DFT results

HSE03 predicts that aluminum scandium indium nitride (AlScIn₂N₄) in No. 8 has a calculated minimum direct band gap of 2.792 eV.

DFT (r2SCAN) gives C₅GeSi₆ in No. 157 (+1.5% shear strain between [1-100] and [0001]) an E_strain of 1.054 meV/atom and a shear stress σs of 1.913 GPa.

DFT (r2SCAN) gives As₃Nb₃PSb₂Ta₃ in No. 5 a volume per atom of 18.5 Å³/atom.

DFT (LDA) predicts that cubic AsB in No. 216 (+1.5% uniaxial strain along [001]) (remark: without LO-TO splitting) has a highest phonon wavenumber at q = 0 (without LO–TO splitting) of 698 cm⁻¹. Experimentally, unstrained AsB (zinc blende, F-43m) has a highest zone-centre phonon of 697.7 cm⁻¹ (single crystal, Raman spectroscopy).

revTPSS gives SrGaAs in P3m1 a formation energy from the elements of -0.74 eV/atom.

CAM-B3LYP gives Ca2ScAgO4 in P4/mmm a calculated energy band gap of 6.50 eV.

DFT-PBEsol gives calcium beryllium phosphide (CaBe₂P₂) in No. 164 (remark: without LO-TO splitting) a highest phonon wavenumber at q = 0 (without LO–TO splitting) of 521 cm⁻¹.

DFT (r2SCAN) predicts that yttrium scandium indium nitride (Y₂ScInN₄) in No. 99 (+2% biaxial strain in the (001) plane) has a calculated energy band gap of 0.90 eV.

DFT-PBEsol predicts that Ca2MgNSb in P4/mmm has an elastic constant C44 of 66.60 GPa, a Poisson's ratio (Hill) of 0.176, an isotropic aggregate VP of 5.997 km s⁻¹, an isotropic aggregate VS of 3.761 km s⁻¹ and a Debye temperature (elastic) of 452.7 K.

PET-OMat-S (machine-learned potential) predicts that AlAs₂In₆P₅ in No. 160 has a Hill shear modulus of 30.66 GPa, an E_Hill of 78.17 GPa, an elastic constant C11 of 104.7 GPa, an elastic constant C12 of 37.09 GPa, an elastic constant C13 of 30.82 GPa and an elastic constant C33 of 113.4 GPa.

MACE-MPA-0 (machine-learned potential) gives the Y-Pt-Au compound YPtAu₂ in No. 139 a bulk modulus of 127 GPa.

Stillinger-Weber (force field) gives Cd5S3Se2 in I-4m2 (+1% uniaxial strain along [001]) an E_strain of 0.630 meV/atom and a uniaxial stress (+ tensile, − compressive) of 0.781 GPa.

DFT-PBEsol gives CaIO₆Rh in No. 149 a formation energy from the elements of -1.28 eV/atom.

HISS predicts that AsHKNa in No. 156 has a conduction-band effective mass of 0.26 m_0.

hybrid DFT (HSE06) gives indium gallium nitride (InGa₃N₄) in No. 25 a min. optical phonon freq. at Γ (imag. as negative) of 116.8 cm⁻¹.

HSE12s gives the Ti-Zn-Al compound Ti₃ZnAl₂ in No. 123 a volume per atom of 15.9 Å³/atom.

hybrid DFT (HSE06) predicts that calcium cadmium oxide (CaCdO₂) in No. 166 has a calculated energy band gap of 3.30 eV. When Cd0.5Ca0.5O (alloy, Fm-3m) is measured, the optical gap is 2.83 eV.

HSE06+D3(BJ) gives copper cadmium iodide (CuCdI₃) in No. 12 a volume per atom of 31.4 Å³/atom.

DFT (r2SCAN) predicts that the Sr-Ag-Ga compound SrAg₂Ga in No. 166 (+0.8% uniaxial strain along [1-100]) has a volume per atom of 24.5 Å³/atom.

DFT (r2SCAN) predicts that the Zr-Co-Pt-Zn compound ZrCoPtZn in No. 216 has a min. optical phonon freq. at Γ (imag. as negative) of 139.1 cm⁻¹.

hybrid DFT (HSE06) gives C₅CrSi₃Ti in No. 156 (+0.5% biaxial strain in the (0001) plane) a calculated energy band gap of 0.88 eV.

HSE06+D3 gives lithium iodide (LiI) in No. 164 (-1% uniaxial strain along [1-100]) (remark: without LO-TO splitting) a highest phonon wavenumber at q = 0 (without LO–TO splitting) of 293 cm⁻¹. Measurements on LiI (Fm-3m) find a highest zone-centre phonon of 144 cm⁻¹ (film, far-infrared transmission).

DFT (r2SCAN) predicts that β-CSi (+4.5% biaxial strain in the (111) plane) has a calculated minimum direct band gap of 4.579 eV. Experimentally, unstrained CSi (3C, F-43m) has a smallest direct gap of 6.0 eV (298 K).

SevenNet-l3i5 (machine-learned potential) gives ReO3-type O₃W (+2.4% biaxial strain in the (111) plane) (remark: without LO-TO splitting) a highest phonon wavenumber at q = 0 (without LO–TO splitting) of 580 cm⁻¹.

hybrid DFT (HSE06) gives potassium sodium copper selenide (KNaCu₂Se₂) in No. 164 a volume per atom of 22.4 Å³/atom.

MACE-MPA-0 (machine-learned potential) gives lithium copper germanide (LiCu₆Ge) in No. 187 a min. optical phonon freq. at Γ (imag. as negative) of 89.60 cm⁻¹.

B1WC predicts that lead oxide (PbO) in No. 44 (-0.8% biaxial strain in the (001) plane) has a calculated minimum direct band gap of 2.485 eV. Experimentally, unstrained PbO (P4/nmm) has a smallest direct gap of 2.84 eV (300 K, optical absorption).

DFT (LDA) predicts that B₃N₂P in No. 119 has a conduction-band effective mass of 0.42 m_0.

hybrid DFT (HSE06) predicts that the Zr-Co-Cu compound ZrCo₄Cu in No. 216 has a DOS within ~0.4 eV of EF of 0.467 states/eV per atom, a spin polarization around the Fermi energy of -15.43 % and a maximum spin magnetic moment on a single atom of 1.960 Bohr magnetons.

DFT (r2SCAN) gives rubidium zinc bromide (Rb₂ZnBr₄) in No. 139 a formation energy from the elements of -1.67 eV/atom.

PET-MAD-S 1.6 (machine-learned potential) predicts that lithium strontium antimonide (LiSrSb) in No. 129 has an elastic constant C44 of 33.39 GPa, a Poisson's ratio (Hill) of 0.192, an isotropic aggregate VP of 4.081 km s⁻¹, an isotropic aggregate VS of 2.520 km s⁻¹ and a Debye temperature (elastic) of 273.4 K.

WC predicts that Lu3CuO6 in P-1 (remark: doubtful: it includes the strain energy of another functional's geometry) has a formation energy from the elements of -2.90 eV/atom.